Q: What does PBEsol+DMFT give for NbMoPt6 [P4/mmm] (-0.5% biaxial strain in the (001) plane)?
A: The largest lasting moment of a d shell in the paramagnet is 1.221 μB, the largest instantaneous moment of a d shell is 2.144 μB and the mass enhancement of the quasiparticles is 1.512.

Q: What does PET-OMAD-S (machine-learned potential) give for orthorhombic Hf3PbO [Cmcm] (-3% (010) biaxial strain)?
A: The energy relative to the unstrained cell is 21.45 meV/atom and the mean in-plane stress, positive in tension is -5.697 GPa.

Q: What does TASK give for rhombohedral Ag3GeF7 [R3m] (remark: doubtful)?
A: The hole mass (harmonic mean over directions) is 4.166 m_e.

Q: What does LAK give for Pb4MgSe4Te [R3m] (remark: doubtful)?
A: The mean electron effective mass is 0.28 m_e.

When unstrained AlAs (zincblende, F-43m) is measured, the density is 3.76 g/cm³.
Task: estimate the r2SCAN meta-GGA result for B8 aluminium arsenide (-1% (0001) biaxial strain).
Answer: lattice constant a 3.723 Å, lattice constant c 5.953 Å, density 4.735 g/cm³, mean distance to the nearest neighbour 2.615 Å, shortest distance from As to its first shell of neighbours 2.615 Å and longest distance from As to its first shell of neighbours 2.615 Å

Task: estimate the DFT (PBEsol) result for Pt5Cu2Al7 [Cmmm] (on the lattice of Ni5Cu2Al7).
Answer: mean distance to the nearest neighbour 2.464 Å and mean distance from the Pt site to its 8 nearest neighbours 2.512 Å

Experiment gives GaAs0.4P0.6 (alloy, F-43m) a band gap of 2.1 eV (300 K).
Q: What does M05-2X give for monoclinic Ga5P3As2 [C2]?
A: The calculated band gap is 4.0 eV.

Q: What does HSE06 hybrid DFT give for cubic Sr3MnO [Pm-3m] (remark: doubtful)?
A: The spin polarisation near the Fermi level is 3.57 %.

Q: What does PBEsol+DMFT give for MoSbF6 [R-3]?
A: The calculated band gap is 3.6 eV.

Task: estimate the DFT (PBEsol) result for MoFe2B4 [Immm] (+1% biaxial strain in the (001) plane).
Answer: net magnetic moment 0.2 μB/atom

Task: estimate the DFT (PBEsol) result for rhombohedral RbCuF6 [R-3] (at the lattice parameters of CsCuF6).
Answer: shear modulus (Hill average) 2.58 GPa, Young's modulus (Hill average) 6.85 GPa, elastic constant C11 10.85 GPa, elastic constant C12 4.62 GPa, elastic constant C13 4.33 GPa and elastic constant C33 12.60 GPa

Task: estimate the r2SCAN meta-GGA result for tetragonal K3Tl2Br5 [I4/mmm].
Answer: volume 37 Å³/atom

Q: What does r2SCAN+D3(BJ) give for C4H6N4O3S2 [P-1]?
A: The calculated band gap is 3.6 eV.

Task: estimate the PET-OMat-S (machine-learned potential) result for monoclinic HfZrSiGe [P2_1/m].
Answer: formation energy -0.8 eV/atom

Task: estimate the PET-OMAD-S (machine-learned potential) result for Cd2Zn2STe3 [R3m].
Answer: volume 29 Å³/atom

Q: What does r2SCAN meta-GGA give for rhombohedral Ra4SrTe5 [R-3m] (at the lattice parameters of Ba4SrTe5)?
A: The hole mass (harmonic mean over directions) is 0.495 m_e.